formula, space group, system, method, result, measured
Zr2TaNb6Pb, P4/mmm, -, DFT (PBEsol), magnetic moment per atom 0.00 μB/atom, -
NdSBr, No. 14, -, r2SCAN meta-GGA, average volume per atom 28.7 A^3/atom, volume = 27.81 Å³/atom (diffraction)
Bi2SnS4, No. 166, "gap: G0W0, wavelength: 365, period: 100, width: 30, height: 150", "Meep, on r2SCAN with the gap of G0W0 from r2SCAN", WGP extinction ratio at 365 nm 49.2 dB; wire-grid transmittance T at λ = 365 nm 58 %, -
Ti5Cd2C3, No. 166, -, DFT (PBEsol), K_0 140 GPa, -